Simulation summary

crystal & space group & system & method & remark & result & measured \\
\hline
Sn2SiGeS8 & Pmmm & - & SevenNet-0 (machine-learned potential) & doubtful: it relaxed to a cell whose proportions differ from the given one's by over 8% & ΔHf -0.17 eV atom⁻¹ & - \\
NiCu5 & P4/mmm & - & DFT (PBE) & - & ΔHf 0.01 eV atom⁻¹ & - \\
TlGaSeTe & Fmmm & - & MACE-MPA-0 (machine-learned potential) & - & V/N 30.7 Å³ per atom & - \\
GeGa4Te7 & P-3m1 & - & optB88-vdW & doubtful: it includes the strain energy of another functional's geometry & ΔHf -0.15 eV atom⁻¹ & - \\
AlBN2 & P3m1 & - & AM05 & - & V/N 8.2 Å³ per atom & - \\
calcite-type ScBO3 & R-3c & - & HSE06 hybrid DFT & - & calculated bandgap energy 6.31 eV & - \\
YInAl2O6 & R32 & - & revPBE & - & calculated smallest direct gap 2.434 eV & - \\
Sn3SiO8 & R-3 & +0.5% biaxial strain in the (0001) plane & MACE-MPA-0 (machine-learned potential) & - & V/N 10.4 Å³ per atom & - \\
K2Li8TaNbO10 & P1 & +0.8% biaxial strain in the (010) plane & r2SCAN meta-GGA & doubtful & me* 5.44 m₀ & - \\
In6AlP7 & R3m & on the lattice of Ga6AlP7 & DFT (PBE) & - & mean nearest-neighbour (NN) spacing 2.370 Å; average distance from the In site to its 4 nearest neighbors 2.402 Å & - \\
TiMo2N3 & P-3m1 & - & PET-OMat-S (machine-learned potential) & - & elastic stiffness coefficient c44 232.2 GPa & - \\
ZrSSe & - & free-standing 2D crystal & WC & - & me* 0.40 m₀ & - \\
NiIn2SnO6 & P-6m2 & +2.4% biaxial strain in the (0001) plane & PET-OMat-S (machine-learned potential) & - & V/N 13.4 Å³ per atom & - \\
Ba2NbSnO6 & P4/mmm & - & r2SCAN meta-GGA & doubtful & near-Fermi-level density of states (DOS, window half-width ≈ 0.2 eV) 0.264 states/eV per atom & - \\
Ge3N4 & I-43d & - & DFT (PBEsol) & - & calculated smallest direct gap 1.784 eV & - \\
LaLuO3 & C2/m & +1% uniaxial strain along [100] & MACE-MPA-0+D3(BJ) (machine-learned potential) & - & strain-induced change in total energy 0.508 meV per atom; uniaxial normal stress (compression negative) 1.125 GPa & - \\
Zr3SiO8 & P4/mmm & - & SevenNet-l3i5 (machine-learned potential) & - & ΔHf -2.77 eV atom⁻¹ & - \\
LaB6 & Pm-3m & on the lattice of YB6 & PET-MAD-S 1.6 (machine-learned potential) & - & bulk modulus K 160 GPa & unstrained LaB6 (CaB6 type, Pm-3m): bulk modulus 173 GPa \\
KLi4NbO5 & P-1 & +3% biaxial strain in the (001) plane, other dimensions held & DFT (PBEsol) & doubtful & me* 3.30 m₀ & - \\
YSc2GaN4 & I-4m2 & - & DFT (PBEsol) & - & direction-averaged hole mass mh (harmonic mean) 0.292 m₀ & - \\
TiTa2Al9 & Fmmm & +1.5% biaxial strain in the (001) plane, other dimensions held & EAM (force field) & - & minimum optical phonon frequency ω_min at the Γ point (imaginary modes negative) -33.47 1/cm & - \\
Ta2TiC3 & P-3m1 & - & DFT (PBE) & - & near-Fermi-level density of states (DOS, window half-width ≈ 0.2 eV) 0.312 states/eV per atom; direction-averaged ωp 6.554 eV; Drude plasma frequency for light polarized in the basal plane 6.508 eV; ħω_p,c 6.646 eV; bulk resistivity × MFP, directional mean 8.857 10⁻¹⁶ Ω m²; (ρλ)_ab 8.944 10⁻¹⁶ Ω m² & - \\
In2Hf2O7 & C2/m & - & DFT (PBE) & - & ΔHf -2.53 eV atom⁻¹ & - \\
NbSiC2 & P3m1 & - & r2SCAN meta-GGA & - & ΔHf -0.08 eV atom⁻¹ & - \\
WP & P63/mmc & - & DFT (PBE) & - & calculated density 9.935 g cm⁻³; mean nearest-neighbour (NN) spacing 2.363 Å; cell length a 4.093 Å; lattice constant c 4.949 Å; closest interatomic contact involving tungsten 2.363 Å & WP (MnP-type, Pnma): density 12.3 g/cm³ \\
TaSi4C3Ge2 & R3m & - & rev-vdW-DF2 & - & ΔHf 0.10 eV atom⁻¹ & - \\
Pt3PdGeSi3 & Pm & - & DFT (PBEsol) & - & near-Fermi-level density of states (DOS, window half-width ≈ 0.2 eV) 0.242 states/eV per atom & - \\
B20 RuSi & - & - & MACE-MPA-0 (machine-learned potential) & - & V/N 13.2 Å³ per atom & - \\
Ba2ZnReO6 & Fm-3m & - & DFT (PBE) & - & magnetization M 0.10 μB/atom & net moment 0.024 μB/atom (roughly, the net moment of a canted ferromagnet, at 2 K, by SQUID magnetometry, on a polycrystal) \\
ordered InP0.5As0.5 & P-4m2 & - & DFT-LDA & - & V/N 26.2 Å³ per atom & - \\
TiGe & Fm-3m & - & DFT (PBE) & - & V/N 17.5 Å³ per atom & - \\
NbOCl3 & P-421m & +3.6% uniaxial strain along [100], other dimensions held & rev-vdW-DF2 & - & strain-induced change in total energy 0.768 meV per atom; uniaxial normal stress (compression negative) 0.529 GPa & - \\